Simulation summary

Crystal & Space group & System & Method & Remark & Result & measured \\
\hline
CsZnBr3 & C2/m & (001) surface, 11.6 Å film & HSE12s & - & ionization potential (IP) 7.39 eV & - \\
Al$_{5}$CuNi$_{6}$ & C2/m & Ga-on-Ni substitution (Ga$_{Ni}$) (next to 7 Al, 1 Cu and 6 Ni), substitution level 1/12 & PET-OMat-S (machine-learned potential) & - & substitution energy E$_{sub}$ 1.25 eV & - \\
Rh$_{3}$MnHf$_{4}$ & P4/mmm & Pt-on-Rh substitution (Pt$_{Rh}$) (next to 8 Hf and 6 Rh), substitution level 1/12 & rev-vdW-DF2 & - & average DOS within approximately ±0.4 eV of the Fermi level 0.716 states/eV per atom & - \\
Mg$_{3}$Ca$_{4}$ (11-20) surface & R-3 & d$_{slab}$ = 14.9 Å & r²SCAN & - & ⟨d$_{NN}$⟩ 3.330 angstrom; height difference between the highest and lowest nuclei in the film 14.02 angstrom; minimum interatomic distance 3.154 angstrom & - \\
CoPS & Pmn2$_{1}$ & - & PBEsol & - & heat of formation -0.72 eV per atom & - \\
TiTbSi & P4/nmm & - & PBEsol & - & average DOS within approximately ±0.2 eV of the Fermi level 3.056 states/eV per atom; near-E$_{F}$ spin polarization -67.82 %; maximum local spin moment 6.074 μ_B & ordered moment 8.5 μB (for Tb, give or take 0.3, at 2 K, by neutron diffraction, on a powder) \\
MgS & Cmc2$_{1}$ & - & PBEsol & - & bulk modulus 58 GPa & MgS (Fm-3m): bulk modulus 78.9 GPa \\
AgK$_{2}$Fr$_{3}$Sb$_{2}$ & R-3m & neutral antisite Sb on the Ag sublattice (Sb$_{Ag}$), supercell size: 32 atoms & AK13 & - & total spin moment per cell 2 μ_B; maximum local spin moment 0.337 μ_B & - \\
Zn$_{4}$PdPt & C2/m & - & PET-OMat-S (machine-learned potential) & - & average volume per atom 14.6 Å³ per atom & - \\
MgSc5Se6 & C2/m & neutral Se interstitial, 36-atom cell & optPBE-vdW & - & average DOS within approximately ±0.4 eV of the Fermi level 0.519 states/eV per atom & - \\
AlPt$_{4}$La$_{2}$Si$_{3}$ & C222 & Pb-on-Si substitution (Pb$_{Si}$) (4-fold site), substitution level 1/9 & PBEsol & - & average DOS within approximately ±0.4 eV of the Fermi level 0.530 states/eV per atom & - \\
NiMnCo$_{6}$Fe$_{8}$ & Fmmm & - & r²SCAN & - & average volume per atom 11.5 Å³ per atom & - \\
Na$_{3}$Ba$_{3}$PBi$_{2}$ & P-62m & - & r²SCAN-L & - & theoretical bandgap 0.72 eV & - \\
cubic CuKF$_{3}$ & - & Al-on-Cu substitution (Al$_{Cu}$), substitution level 1/7 & PBEsol & - & substitution energy E$_{sub}$ -7.33 eV & - \\
MnK$_{2}$Cl$_{4}$Br$_{2}$ & I4/mmm & Re-on-Mn substitution (Re$_{Mn}$), substitution level 1/4 & OFR2 & doubtful: it includes the strain energy of another functional's geometry & substitution energy E$_{sub}$ 1.64 eV & - \\
Mo2NiAl5 & P4/mmm & neutral Ni-on-Al antisite (next to 8 Al and 4 Mo), 32-atom cell, from the pure elements & PET-OMat-S (machine-learned potential) & - & E$_{f}$ 0.80 eV & - \\
NbIr & Pmma & Au substituting for Nb (site 2 of 2), 1 in 12 & PBEsol & - & substitution energy E$_{sub}$ 1.09 eV & - \\
Sc8AsP3Sb4 & I4/mmm & - & r²SCAN+SOC & - & average volume per atom 22.4 Å³ per atom & - \\
WTa$_{2}$ (001) surface & I4/mmm & d$_{slab}$ = 9.8 Å & WC & - & work function 4.07 eV & - \\
Pb$_{2}$MgS$_{3}$ & P-3m1 & - & GW (G₀W₀@PBEsol) & - & theoretical bandgap 0.79 eV & - \\
CaHgBr2 & R-3m & (11-20) surface, 6.2 Å film & HSE06 & doubtful: it includes the strain energy of another functional's geometry & surface energy γ 0.24 J/m^2 & - \\
CaRhIrSn2 & P4/nmm & (100) surface, 4.4 Å film & r²SCAN & - & surface energy γ 0.99 J/m^2 & - \\
Pd$_{4}$PtMg (100) surface & Cmmm & d$_{slab}$ = 3.9 Å & HISS & doubtful: it includes the strain energy of another functional's geometry & surface energy γ 1.53 J/m^2 & - \\
Se$_{2}$S & P1 & neutral missing Se atom (v$_{Se}$) (site 2 of 4), S-rich limit, 36-atom supercell & LDA & doubtful: it includes the strain energy of another functional's geometry & E$_{f}$ 0.57 eV & - \\
FeMnYSi$_{2}$ & I-4m2 & - & PBEsol+DMFT & - & largest screened d-shell local moment in the paramagnetic phase 2.044 μ_B; largest instantaneous d-shell magnetic moment 2.617 μ_B & - \\
Cu$_{6}$Au$_{5}$Pt & Immm & neutral missing Cu atom (v$_{Cu}$) (next to 6 Au, 4 Cu and 2 Pt), supercell size: 36 atoms & PBEsol & - & average DOS within approximately ±0.4 eV of the Fermi level 0.272 states/eV per atom & - \\
HgZn5Se3Te3 & Cm & neutral Zn vacancy (site 4 of 5), 36-atom cell, from the pure elements & PET-MAD-S 1.6 (machine-learned potential) & - & E$_{f}$ 2.56 eV & - \\
MoFeMn$_{2}$O$_{6}$ & R3 & - & r²SCAN & doubtful & average DOS within approximately ±0.4 eV of the Fermi level 0.340 states/eV per atom; near-E$_{F}$ spin polarization -48.18 %; maximum local spin moment 4.022 μ_B & ordered moment 4 μB (for Mn, 10 K, powder neutron diffraction) \\
CuIr$_{2}$O$_{6}$ (100) surface & P4$_{2}$/mnm & d$_{slab}$ = 6.7 Å & SevenNet-l3i5 (machine-learned potential) & - & surface energy γ 1.20 J/m^2 & - \\
LiTaNb2O8 & P-1 & - & r²SCAN & - & ε$_{s}$ 32.1 & - \\
Fe3PtNi3 & I4mm & (100) surface, 6.4 Å film & PET-OMat-S (machine-learned potential) & doubtful: the cell's symmetry or starting geometry may have kept it from a lower structure & surface energy γ 2.26 J/m^2 & - \\
wurtzite CdTe & P6$_{3}$mc & neutral antisite Te on the Cd sublattice (Te$_{Cd}$), Te-rich limit, 36-atom supercell & PET-MAD-S 1.6 (machine-learned potential) & - & E$_{f}$ 1.59 eV & - \\